| formula | space group | case | functional | remark | result | measured |
|---|---|---|---|---|---|---|
| ZrS2 | P21/m | - | HSE06 | - | calculated Eg^dir 2.140 eV | - |
| MgLa2GeO6 | R-3 | +3% uniaxial strain along [11-20], other dimensions held | HSE12+SOC | - | calculated Eg^dir 6.525 eV; energy relative to the unstrained structure 9.366 meV per atom; axial stress under uniaxial loading (tensile positive) 8.380 GPa | - |
| chalcopyrite beryllium silicon nitride | - | - | HSE06 | - | calculated Eg^dir 4.872 eV | - |
| ordered Mg0.5Cd0.5S | P-4m2 | - | r2SCANh | - | calculated Eg^dir 3.228 eV | - |
| BaSn2O3 | C2/c | +0.75% shear strain between [001] and [010] | r2SCAN | - | calculated Eg^dir 1.854 eV | - |
| ordered Mg0.4Cd0.6Te | R3m | -3% biaxial strain in the (10-10) plane, other dimensions held | LDA | - | calculated Eg^dir 1.102 eV | Mg0.4Cd0.6Te (alloy, F-43m): band gap = 2.35 eV (film, 5 K) |
| Pt4S3Se3Te2 | P3m1 | - | MVS | doubtful: the gap is so narrow that the bands may be crossed or inverted | calculated Eg^dir 1.193 eV | - |
| Cs4AuHCl2 | P2/m | +0.5% uniaxial strain along [010] | HSE06 | - | calculated Eg^dir 3.342 eV; energy relative to the unstrained structure 0.040 meV per atom; axial stress under uniaxial loading (tensile positive) 0.058 GPa | - |
| ZrS2Br2 | C2/m | +1% biaxial strain in the (001) plane | PBE0-1/3 | - | calculated Eg^dir 3.717 eV | - |
| CsSiTe3 | P-1 | - | HISS+SOC | - | calculated Eg^dir 2.119 eV; VRH shear modulus G 6.19 GPa; Hill-averaged Young's modulus 15.48 GPa; Poisson's ratio (Hill) 0.249; polycrystalline longitudinal elastic wave velocity vl 2.058 km/s; vt (polycrystal) 1.189 km/s | - |
| sodium zinc antimonide | F-43m | - | CAM-B3LYP | - | calculated Eg^dir 3.019 eV | - |
| lithium potassium sulphate | F-43m | - | SCAN0 | - | calculated Eg^dir 7.604 eV | - |
| Cd2HgS2Te | Imm2 | +1.5% biaxial strain in the (010) plane | B1WC | - | calculated Eg^dir 0.888 eV | - |
| CdPb3S3Se | Pmmm | - | HSE06 | - | calculated Eg^dir 0.622 eV | - |
| Ga3BP4 | R3m | at 5 GPa | LDA | - | calculated Eg^dir 0.841 eV | - |
| Ba3In2O6 | I4/mmm | -2% biaxial strain in the (110) plane | M08-SO | - | calculated Eg^dir 5.026 eV | - |
| ordered Sc0.25In0.25Al0.5N | R3m | +0.5% biaxial strain in the (0001) plane | HSE06 | - | calculated Eg^dir 3.730 eV | - |
| magnesium metavanadate | C2/m | - | r2SCANh | - | calculated Eg^dir 4.053 eV | - |
| carborundum | P42/mnm | -1% uniaxial strain along [100] | PBE0 | - | calculated Eg^dir 4.509 eV | unstrained SiC (3C, F-43m): smallest direct gap = 6.0 eV (298 K) |
| ordered Cs0.25Rb0.75HSe | P1 | -1% uniaxial strain along [100] | DD-RSH-CAM | - | calculated Eg^dir 5.205 eV | - |
| AgAcPH | P4/nmm | +2.4% shear strain between [100] and [001] | r2SCAN | - | calculated Eg^dir 0.390 eV | - |
| elemental selenium | P3121 | +1.5% shear strain between [11-20] and [0001] | rev-vdW-DF2 | doubtful | calculated Eg^dir 0.488 eV | unstrained Se (P3221): smallest direct gap = 1.95 eV (at an unstated temperature) |
| KAgGeCl6 | F-43m | - | PBEsol | - | calculated Eg^dir 1.466 eV | - |
| Ag2Zn2TeO6 | C2/m | at 4 GPa | HSE06 | - | calculated Eg^dir 2.215 eV | - |